Simulation summary

TiMoN₂ in P6₃/mmc, at 4 GPa by PBEsol -> volume 9.5 Å³/atom
cubic LaAlO3 in Pm-3m, +1.5% uniaxial strain along [111] by LDA -> volume 10.6 Å³/atom [measured: unstrained LaAlO3 (Pm-3m): volume = 11.11 Å³/atom (diffraction)]
cubic SrZrO₃, at 5 GPa by PBEsol -> volume 13.8 Å³/atom [measured: SrZrO3 (Pnma) at ambient pressure: volume = 13.79 Å³/atom (diffraction)]
γ-Fe by r2SCAN (remark: not the ground state; doubtful) -> volume 12.3 Å³/atom [measured: volume = 11.89 Å³/atom (diffraction)]